With TASK, we obtain for hexagonal WTiSe2Te2 (P-6m2, #187) (keeping the NbWSe2Te2 lattice) a DOS within ~0.2 eV of EF of 0.228 states/eV per atom.
With PBEsol, we obtain for orthorhombic InAl2 (Pmmn, #59) (keeping the Mg2In lattice) a DOS within ~0.2 eV of EF of 0.493 states/eV per atom, a free-carrier plasma energy averaged over all directions of 9.745 eV and a (ρλ)_avg over directions of 6.879 10⁻¹⁶ Ω m².
Calculations on tetragonal Ag3PdHf2 (P4mm, #99) with r²SCAN yield a DOS within ~0.2 eV of EF of 0.445 states/eV per atom, a free-carrier plasma energy averaged over all directions of 3.208 eV, an in-plane Drude plasma frequency of 3.689 eV, a Drude ħω_p (c-axis component) of 1.914 eV, a (ρλ)_avg over directions of 19.46 10⁻¹⁶ Ω m² and a basal-plane resistivity scaling figure of merit (ρ0λ) of 14.31 10⁻¹⁶ Ω m².
Calculations on trigonal La2CaSe3 (P-3m1, #164) (keeping the BaLa2Se3 lattice) with PBEsol yield a DOS within ~0.2 eV of EF of 0.497 states/eV per atom, a free-carrier plasma energy averaged over all directions of 2.770 eV, an in-plane Drude plasma frequency of 3.260 eV, a Drude ħω_p (c-axis component) of 1.328 eV, a (ρλ)_avg over directions of 29.48 10⁻¹⁶ Ω m² and a basal-plane resistivity scaling figure of merit (ρ0λ) of 21.70 10⁻¹⁶ Ω m².
Calculations on orthorhombic BiZnTe (Pmn21, #31) (keeping the NiBiTe lattice) with r²SCAN (remark: doubtful) yield a DOS within ~0.2 eV of EF of 0.397 states/eV per atom.
With PBEsol, we obtain for Pd2Ge (I4/mmm) a DOS within ~0.2 eV of EF of 0.305 states/eV per atom, a Fermi-surface average of vF of 8.932 10⁵ m/s, a free-carrier plasma energy averaged over all directions of 6.656 eV, an in-plane Drude plasma frequency of 5.576 eV, a Drude ħω_p (c-axis component) of 8.410 eV and a (ρλ)_avg over directions of 11.10 10⁻¹⁶ Ω m².
With r²SCAN, we obtain for Ge4PbC3 (P3m1) (on the lattice of Ge4SnC3) (remark: doubtful) a DOS within ~0.2 eV of EF of 0.217 states/eV per atom.
Calculations on LuCuGa (P63/mmc) with BEEF-vdW yield a DOS within ~0.2 eV of EF of 0.553 states/eV per atom.
With HSE06, we obtain for tetragonal NiPtFe (I4mm, #107) (remark: doubtful: it relaxed to a cell whose proportions differ from the given one's by over 8%) a DOS within ~0.2 eV of EF of 0.268 states/eV per atom, a degree of spin polarisation around EF of -30.26 %, a Voigt–Reuss–Hill shear modulus of 85.62 GPa, a polycrystalline Young's modulus (Hill) of 223.9 GPa, an elastic tensor component C11 of 313.7 GPa and an elastic tensor component C12 of 115.3 GPa.
Calculations on tetragonal Cu2CaSiP (I4mm, #107) with PBEsol yield a DOS within ~0.2 eV of EF of 0.211 states/eV per atom, a Voigt–Reuss–Hill shear modulus of 68.64 GPa, a polycrystalline Young's modulus (Hill) of 169.0 GPa, an elastic tensor component C11 of 190.5 GPa, an elastic tensor component C12 of 43.24 GPa and an elastic tensor component C13 of 67.60 GPa.
Calculations on orthorhombic AlZn2CuLa (Imm2, #44) with r²SCAN yield a DOS within ~0.2 eV of EF of 0.642 states/eV per atom, a free-carrier plasma energy averaged over all directions of 4.777 eV and a (ρλ)_avg over directions of 12.29 10⁻¹⁶ Ω m².
With AM05, we obtain for CaAu2AgZn2 (P-3m1) a DOS within ~0.2 eV of EF of 0.332 states/eV per atom.
With PBEsol, we obtain for Ba2Cu3P (Pmm2) (on the lattice of Ba2Pd3P) a DOS within ~0.2 eV of EF of 0.425 states/eV per atom, a free-carrier plasma energy averaged over all directions of 3.253 eV and a (ρλ)_avg over directions of 23.03 10⁻¹⁶ Ω m².
Calculations on orthorhombic PdRu3Zr2Si3 (Amm2, #38) with HSE12 yield a DOS within ~0.2 eV of EF of 0.413 states/eV per atom.
Calculations on hexagonal Sn2CGe (P63mc, #186) (under biaxial strain of -2.4% in the (10-10) plane) with HSE06 yield a DOS within ~0.2 eV of EF of 0.097 states/eV per atom, a ΔE vs. the undeformed cell of 13.02 meV atom⁻¹ and a mean in-plane normal stress in the tension-positive convention of -4.176 GPa.
With r²SCAN, we obtain for cubic Si4C3Ge (P-43m, #215) ((001)-plane biaxial strain: +1%, cell clamped out of plane) a DOS within ~0.2 eV of EF of 0.102 states/eV per atom, a ΔE vs. the undeformed cell of 2.958 meV atom⁻¹ and a mean in-plane normal stress in the tension-positive convention of 3.793 GPa.
With rMS-RPBEl, we obtain for L10 CuAu (under uniaxial strain of +2% in the [100] direction, other dimensions fixed) a DOS within ~0.2 eV of EF of 0.283 states/eV per atom, a Fermi-surface average of vF of 9.698 10⁵ m/s and a uniaxial stress (tension positive) of 4.081 GPa.
Calculations on hexagonal Mg3ZnSr3Si2 (P-62m, #189) with HSE06 yield a DOS within ~0.2 eV of EF of 0.589 states/eV per atom.
With LAK, we obtain for infinite-layer CuSrO2 ([110] axis strained uniaxially by +3.6%) a DOS within ~0.2 eV of EF of 0.190 states/eV per atom, a Fermi-surface average of vF of 6.505 10⁵ m/s, a ΔE vs. the undeformed cell of 13.24 meV atom⁻¹ and a uniaxial stress (tension positive) of 9.103 GPa.
With HSE06, we obtain for orthorhombic TiTaGe (Fmmm, #69) a DOS within ~0.2 eV of EF of 0.451 states/eV per atom.
Calculations on monoclinic Cu3AsS2Se2 (C2, #5) with r²SCAN+D3(BJ)-ATM yield a DOS within ~0.2 eV of EF of 0.153 states/eV per atom.
Calculations on orthorhombic AsTe3 (Pmmm, #47) (keeping the SbTe3 lattice) with LDA (remark: doubtful) yield a DOS within ~0.2 eV of EF of 0.555 states/eV per atom and a Fermi-surface average of vF of 12.22 10⁵ m/s.
With r²SCAN+SOC, we obtain for tetragonal WTaTi2N2 (P4mm, #99) a DOS within ~0.2 eV of EF of 0.831 states/eV per atom.
Calculations on AgCu (Pm-3m) with HSE06 yield a DOS within ~0.2 eV of EF of 0.256 states/eV per atom and a Fermi-surface average of vF of 12.10 10⁵ m/s.
With HSE06, we obtain for orthorhombic CoW2Ti (Imm2, #44) a DOS within ~0.2 eV of EF of 0.453 states/eV per atom, a degree of spin polarisation around EF of 7.64 % and a highest spin magnetic moment among all atomic sites of 1.943 μ_B.
Experimentally, MnAlGe (P4/nmm) has an ordered moment of 1.4 μB (powder, for Mn, neutron diffraction). With r²SCAN, we obtain for Cu2Sb-type MnAlGe (P4/nmm) a DOS within ~0.2 eV of EF of 0.326 states/eV per atom, a degree of spin polarisation around EF of 47.01 % and a highest spin magnetic moment among all atomic sites of 2.599 μ_B.
Calculations on cubic PdAuSb (F-43m, #216) with LDA yield a DOS within ~0.2 eV of EF of 0.441 states/eV per atom and a Fermi-surface average of vF of 8.385 10⁵ m/s.
With PBEsol, we obtain for trigonal Ga2InN2As (P3m1, #156) (under 5 GPa) a DOS within ~0.2 eV of EF of 0.099 states/eV per atom.
Calculations on Pd2Sn3 (P-3m1) (on the lattice of Pd2Ga3) with PBEsol yield a DOS within ~0.2 eV of EF of 0.372 states/eV per atom.
With r²SCAN+SOC, we obtain for TiVB4 (Immm) a DOS within ~0.2 eV of EF of 0.298 states/eV per atom.
With HSE06, we obtain for tetragonal Ni3Sc2Y (P4/mmm, #123) a DOS within ~0.2 eV of EF of 0.551 states/eV per atom.
With LAK, we obtain for tetragonal RhRuSrP2 (I-4m2, #119) a DOS within ~0.2 eV of EF of 0.293 states/eV per atom.